Simulation summary

Task: estimate the r²SCAN+U result for NiV2O6 (space group C2/c).
Answer: bulk modulus B_0 71 GPa

Q: What does r²SCAN+U give for CuPdO2 (space group Pmna)?
A: The E_f is -0.77 eV atom⁻¹.

Task: estimate the r2SCAN result for a (111)-oriented L12 MgAl3 surface.
Answer: WF 3.90 eV

Q: What does AMSET (on r²SCAN's bands) give for W2P4TeSe3 (space group Pm) (wavelength: 630, thickness: 500, diameter: 5, bias: 0, gap: HSE06, bands: semilocal)?
A: The photodiode electron mobility μ_n is 306.0 cm²/Vs and the hole mobility in the photodiode is 151.5 cm²/Vs.

Task: estimate the r2SCAN result for Ag2MgF8 (space group P21/c) (anion: F).
Answer: hydrolysis energy (forming HF) -2.75 eV per H₂O

Q: What does r²SCAN with the coupling to phonons give for ZrAs (space group Fm-3m)?
A: The electronic specific heat coefficient γ calculated with r2SCAN is 4.57 mJ/(mol K²).

Task: estimate the HSE06 result for BaGe2As2 (space group P42mc).
Answer: E_f -0.58 eV atom⁻¹

Q: What does r2SCAN give for MgMo2B2 (space group P4/mbm)?
A: The mean atomic volume is 11.3 Å^3/atom.

Q: What does r2SCAN give for NaSrBi (space group P-62m)?
A: The mean atomic volume is 33.6 Å^3/atom.

Q: What does r2SCAN give for Be2Sn2AsP3 (space group C2)?
A: The net spin moment is 0.00 μB per atom.

Task: estimate the r2SCAN result for Ti4BCS2 (space group P-3m1) (spin-orbit: if heavy).
Answer: line resistivity at 8 nm linewidth and 300 K (square cross-section, r2SCAN with any spin-orbit coupling correction) 39.0 micro-ohm cm

Task: estimate the r²SCAN+rVV10 result for Ba3Sb (space group Cmcm) (ISPIN = 1).
Answer: D_calc 4.49 g/cm3, E_coh 3.13 eV atom⁻¹ and Fermi-level density of states 1.269 per eV per atom

Q: What does r²SCAN's bands fitted to HSE06's (with spin-orbit coupling) give for Hg2Ni3O8 (space group C2/m) (temperature: 900, bands: hse06, carriers: electrons, doping: 19)?
A: The SOC-included HSE06 gap of the input bands is 1.70 eV.

Q: What does r²SCAN+rVV10 give for a (0001)-oriented Re2C surface (space group P63/mmc)?
A: The surface energy is 3.65 J m⁻².

Q: What does r2SCAN give for the (210) facet of BaGa2O4 (barium gallate) (space group Pna21)?
A: The surface energy is 1.02 J m⁻².

Q: What does r²SCAN+rVV10 give for Hf5PtBi2 (space group I4/mcm)?
A: The D_calc is 14.63 g/cm3, the energy relative to the most stable decomposition products is 52 meV per atom, the E_coh is 6.05 eV atom⁻¹ and the Fermi-level density of states is 0.85 per eV per atom.

Q: What does r2SCAN give for MoTe2 (molybdenum ditelluride) (space group C2/m)?
A: The E_f is -0.21 eV atom⁻¹.
As measured, MoTe2 (P21/m) has a formation enthalpy of -84 kJ/mol (powder, 298.15 K, quoted from O'Hare and Hope).

Task: estimate the a learned potential, quasi-harmonic to first order, on a structure that the potential relaxed and DFT didn't result for Ca4Re6O19 (space group I23).
Answer: linear thermal expansion coefficient α_c at 300 K calculated with a machine learning interatomic potential 7.3 ppm/°C

Q: What does r2SCAN give for Co17P8 (space group Fm-3m) (remark: the magnetic order is undecided)?
A: The net spin moment is 0.00 μB per atom.

Q: What does r2SCAN give for PbBi2Si3O9(TeO3) (space group P213) (temperature: 300)?
A: The c-axis phonon thermal conductivity κ_ph at T = 300 K (Boltzmann transport equation, r²SCAN meta-GGA) is 1.80 W/m·K.

Q: What does revTPSS give for Fe5Si3 (space group Cmmm)?
A: The mean atomic volume is 10.3 Å^3/atom.
In experiments on Fe5Si3 (P63/mcm), the volume is 11.58 Å³/atom (diffraction).

Task: estimate the r²SCAN+U result for CdMn7O12 (space group Im-3).
Answer: max. atomic moment 3.44 Bohr magnetons, magnetization 1.56 T, abs(P(E_F)) 100 % and energy of the lowest non-ferromagnetic order relative to the ferromagnetic state 24 meV per magnetic atom

Q: What does r²SCAN+rVV10 give for RuAsP3 (space group Pc)?
A: The bulk modulus B_0 is 152 GPa.

Task: estimate the r2SCAN result for the (301) surface of TlBa2NbO6 (space group I4/m).
Answer: surface energy 1.04 J m⁻²

Q: What does r2SCAN give for W8CuAl5 (space group P4/mmm)?
A: The net spin moment is 0.00 μB per atom.

Q: What does HSE06 give for BaLaSbSe (space group R3m)?
A: The highest Γ-point phonon frequency without LO–TO splitting (HSE06) is 142 cm⁻¹, the HSE06 integrated intensity of the strongest infrared band is 450 km/mol per formula unit, the HSE06 total integrated infrared absorption intensity per unit volume is 8.37 km/mol per Å³ and the fraction of the total IR intensity in the strongest line (HSE06) is 37 %.

Q: What does r2SCAN give for a (010)-oriented Cs2AlTi2BO8 surface (space group Pna21)?
A: The surface energy is 0.74 J m⁻².

Task: estimate the r²SCAN+rVV10 result for MgZr2N3 (space group Immm).
Answer: modulus of elasticity in shear 165 GPa and Young's modulus 399 GPa

Q: What does r2SCAN give for Mn3Pt (space group P63/mmc)?
A: The mean atomic volume is 14.6 Å^3/atom.
In experiments on Mn3Pt (Pm-3m), the volume is 14.08 Å³/atom (diffraction).

Q: What does HSE06 give for ScNbO4 (scandium niobate) (space group P21/c)?
A: The E_f is -3.18 eV atom⁻¹.

Task: estimate the r²SCAN+rVV10 result for SnSO4 (stannous sulfate) (space group P21/m).
Answer: E_f -1.50 eV atom⁻¹
As measured, SnSO4 (Pnma) has a formation enthalpy of -887 kJ/mol.

Task: estimate the r2SCAN result for PdPt2S3 (space group P42/mmc) (temperature: 300).
Answer: c-axis phonon thermal conductivity κ_ph at T = 300 K (Boltzmann transport equation, r²SCAN meta-GGA) 24.72 W/m·K